First-principles data

When ZnSnAsSb (R3m, rhombohedral) is calculated with PBEsol (remark: doubtful), the density of states within about 0.2 eV of the Fermi level is 0.056 states/eV per atom. When CdSn5O6 (cadmium tin oxide) (Pmm2, orthorhombic) (-4.5% biaxial strain parallel to (001)) is calculated with PBE+D3(BJ), the volume is 16.0 Å³/atom. When CuInSSe (Pmm2, orthorhombic) (uniaxial strain ε = -2.25% along [100]) is calculated with MACE-MPA-0 (machine-learned potential), the energy relative to the unstrained cell is 2.345 meV/atom and the uniaxial stress, positive in tension is -1.425 GPa. When Pb2HfTiO6 (Imm2) is calculated with PBEsol+U, the electron effective mass is 0.33 m_e. We ran MACE-MPA-0 (machine-learned potential) on MgZn2O3 (Cm) (Cm order with 44% unlike pairs) and found that its formation energy is -1.97 eV/atom. When TaSbO5 (I4mm, tetragonal) (at 15 GPa) is calculated with PBEsol, the volume is 16.4 Å³/atom. When Co3IrSi4 (cobalt iridium silicide) (R3, rhombohedral) is calculated with r2SCAN, the formation energy is -0.51 eV/atom. We ran LDA (VWN) on TiVGe2 (titanium vanadium germanide) (Pmmm, orthorhombic) (at 4.5 GPa) and found that its density of states within about 0.2 eV of the Fermi level is 0.715 states/eV per atom. When HfTaSi2 (hafnium tantalum silicide) (Pmmm, orthorhombic) is calculated with PBEsol, the formation energy is -0.41 eV/atom. We ran WC on Sn (R-3, rhombohedral) (remark: doubtful: it includes the strain energy of another functional's geometry) and found that its energy relative to the diamond structure is 38.75 meV/atom. When GeSn2N4 (I-42d, tetragonal) (at 4 GPa) is calculated with HSE06@PBE, the calculated smallest direct gap is 1.705 eV. When a sheet of HfSnS4 is calculated with PBEsol, the mean distance to the nearest neighbour is 2.537 Å, the height between the outermost atoms is 2.922 Å, the lattice constant a is 3.609 Å, the lattice constant b is 6.336 Å and the mean distance from the Hf site to its 6 nearest neighbours is 2.543 Å. We ran MACE-MPA-0+D3(BJ) (machine-learned potential) on GaAl3N4 (Pm) (+1% biaxial strain in the (010) plane) and found that its energy relative to the unstrained cell is 2.371 meV/atom and its mean in-plane stress, positive in tension is 3.576 GPa. We ran Stillinger-Weber (force field) on Cd3Hg3SSe5 (P3m1) (remark: without LO-TO splitting) and found that its highest zone-center phonon is 351 cm-1. We ran PBE on ordered GaP0.6As0.4 (R3m, rhombohedral) (uniaxial strain ε = -3% along [1-100]) and found that its volume is 21.6 Å³/atom. We ran PET-OMat-S (machine-learned potential) on Mo2Fe intermetallic (Fmmm, orthorhombic) (+3% [001] uniaxial strain, lateral dimensions fixed) and found that its energy relative to the unstrained cell is 10.18 meV/atom and its uniaxial stress, positive in tension is 7.679 GPa. When NbMoIrAg intermetallic (Pmm2, orthorhombic) is calculated with rSCAN, the density of states within about 0.2 eV of the Fermi level is 0.726 states/eV per atom. When TaN (tantalum nitride) (I4_1md, tetragonal) (-1% biaxial strain parallel to (110)) is calculated with PBE, the energy relative to the unstrained cell is 5.123 meV/atom and the mean in-plane stress, positive in tension is -7.670 GPa. When NiCu2Al3 intermetallic (P-3m1, trigonal) is calculated with PBE, the bulk modulus is 134 GPa. When Rb2PtSi2 (rubidium platinum silicide) (P-3m1, trigonal) is calculated with r2SCAN (remark: doubtful: the gap is so narrow that the bands may be inverted), the electron effective mass is 0.19 m_e. We ran SevenNet-0 (machine-learned potential) on Sc8P3I3 (C2/m, monoclinic) (uniaxial strain ε = -1.5% along [001]) and found that its energy relative to the unstrained cell is 0.968 meV/atom and its uniaxial stress, positive in tension is -0.863 GPa. When CdPbSe2 (cadmium lead selenide) (P4mm, tetragonal) is calculated with LDA (remark: doubtful: it includes the strain energy of another functional's geometry), the formation energy is -0.24 eV/atom. When MnCo3 intermetallic (P-6m2, hexagonal) is calculated with WC, the density of states within about 0.2 eV of the Fermi level is 1.339 states/eV per atom, the mean Fermi velocity is 2.658 10⁵ m/s, the spin polarisation near the Fermi level is -20.23 % and the largest spin moment on one atom is 1.671 μB. Experiment gives Co0.75Mn0.25 (alloy, Fm-3m) an ordered moment of 0.6 μB (for Co, average moment). We ran SevenNet-l3i5+D3(BJ) (machine-learned potential) on Li3N (P6/mmm) (+1% biaxial strain in the (0001) plane) and found that its volume is 10.8 Å³/atom. Experiment gives unstrained Li3N (P6/mmm) a volume of 11.36 Å³/atom (diffraction).